DFT results

1. KScTi2O6 [Amm2]: DFT-PBE volume 12.3 Å³/atom
2. TiTaO4 [R-3m]: MACE-MPA-0 (machine-learned potential) volume 10.1 Å³/atom
3. simple cubic Bi [Pm-3m]: DFT-PBE volume 35.2 Å³/atom [lab value: Bi (R-3m): volume = 35.39 Å³/atom (diffraction)]
4. orthorhombic CGe2O6 [C222], under an applied pressure of 7.5 GPa: DFT-PBE volume 12.6 Å³/atom
5. monoclinic Li2O4S: RPBE volume 13.2 Å³/atom [lab value: volume = 11.70 Å³/atom (diffraction)]
6. trigonal ordered In0.5Ga0.5As [P3m1]: DFT (LDA) volume 24.8 Å³/atom
7. trigonal HgSeTeZn [P3m1]: WC volume 28.3 Å³/atom
8. HfWTi2O8 [Cmmm], -2% uniaxial strain along [100]: PET-OMat-S (machine-learned potential) volume 11.4 Å³/atom
9. orthorhombic Hf3MoN2 [Amm2], uniaxial strain ε = +2.4% along [001]: PET-OMat-S (machine-learned potential) volume 14.8 Å³/atom
10. monoclinic Hf2N5W2 [C2/m], (001) biaxial strain, ε = +3%: DFT (LDA) volume 11.4 Å³/atom
11. orthorhombic Ga [Cmce], under an applied pressure of 4 GPa: PET-OMat-S (machine-learned potential) volume 18.9 Å³/atom [lab value: Ga (Cmce) at ambient pressure: volume = 19.59 Å³/atom (diffraction)]
12. HfZr3O8 [Pmm2]: SevenNet-0 (machine-learned potential) volume 11.6 Å³/atom
13. trigonal C4Si3V [P3m1]: MACE-MPA-0 (machine-learned potential) volume 10.8 Å³/atom
14. rhombohedral InS [R3m]: DFT (LDA) volume 24.6 Å³/atom [lab value: InS (Pnnm): volume = 23.29 Å³/atom (diffraction)]
15. orthorhombic PtRuS4 [Cmmm]: PET-OMat-S (machine-learned potential) volume 18.2 Å³/atom
16. cubic AuNiRhZn [F-43m]: PET-OMat-S (machine-learned potential) volume 14.1 Å³/atom
17. BaCa2Mn2O7 [Cmcm]: PBE+U volume 12.2 Å³/atom
18. simple cubic Sn: DFT-r2SCAN volume 28.6 Å³/atom [lab value: Sn (I41/amd): volume = 27.05 Å³/atom (diffraction)]
19. Sc2InGaN4 [I4/mmm], -1.5% biaxial strain in the (001) plane: DFT-PBE volume 11.3 Å³/atom
20. cubic antiperovskite Ca3OPb, under an applied pressure of 3 GPa: PET-OMAD-S (machine-learned potential) volume 21.0 Å³/atom [lab value: Ca3OPb (Pm-3m) at ambient pressure: volume = 22.77 Å³/atom (diffraction)]
21. 27R-CSi, (0001) biaxial strain, ε = +1%: GFN1-xTB (tight binding) volume 11.5 Å³/atom [lab value: unstrained CSi (27-layer polytype, R3m): volume = 10.34 Å³/atom (diffraction)]
22. tetragonal SSe2Zn3 [I-4m2]: Stillinger-Weber (force field) volume 21.9 Å³/atom
23. Ge3Si3N8 [C2], -3% uniaxial strain along [001]: PET-OMAD-S (machine-learned potential) volume 10.3 Å³/atom
24. monoclinic C3Si5 [Cm], (001) biaxial strain, ε = -0.8%: DFT-r2SCAN volume 12.5 Å³/atom